B-type O₃Sm₂ by r2SCANh -> unit-cell parameter a 14.211 angstrom, lattice parameter b 3.608 angstrom, c 8.844 angstrom, β 99.91 degrees; vs experimental value: a = 14.16, b = 3.621, c = 8.84 Å (powder X-ray diffraction, on the paper's own axes)
α-CV₂ by AM05 -> longitudinal wave velocity vl 8.56 km/s, transverse acoustic velocity 4.68 km/s, Debye temperature 707 K; vs experimental value: VC0.5 (alloy, orthorhombic, Pbcn): Debye temperature 490 K (calorimetric)
NaI (Fm-3m) by DFT (PBE) -> longitudinal wave velocity vl 2.71 km/s, transverse acoustic velocity 1.53 km/s, Debye temperature 155 K; vs experimental value: longitudinal speed of sound 2.72 km/s (298 K), transverse speed of sound 1.518 km/s (NaCl structure, polycrystal, derived from elastic constants and density, VRH average), Debye temperature 164 K (rocksalt, calorimetric, low-temperature limit)
I₂Mo (Cmce) by OFR2 -> formation energy -0.43 eV/atom; vs experimental value: formation enthalpy -105 kJ/mol